Calculated properties

According to r²SCAN, ordered PbSe0.25Te0.75 [P4/mmm] ((110) in-plane biaxial strain of -3%) has an atomic volume of 32 Å^3/atom.
At the GGA-PBEsol level, LaY2In3 [P4/mmm] shows an atomic volume of 27 Å^3/atom.
At the rev-vdW-DF2 level, gamma′-GaSe ((0001) in-plane biaxial strain of -1.5%) shows an atomic volume of 24 Å^3/atom. In the lab, unstrained GaSe (P63/mmc) shows a volume of 24.24 Å³/atom (diffraction).
At the GGA-PBEsol level, CdHg5S2Se4 [P1] ((001) in-plane biaxial strain of -0.5%) shows an atomic volume of 27 Å^3/atom.
At the GGA-PBEsol level, Fr4CuBr3 [Cmmm] shows an atomic volume of 49 Å^3/atom.
According to SCAN+rVV10, CsNaMg2As2 [P4mm] has an atomic volume of 29 Å^3/atom.
According to HSE, W2B [I4/mcm] (uniaxial strain ε = +1.5% along [100]) has an atomic volume of 12 Å^3/atom. Measurements on unstrained W2B (I4/mcm) find a volume of 12.26 Å³/atom (diffraction).
At the r²SCAN level, Ta5Mo [Cmmm] shows an atomic volume of 18 Å^3/atom.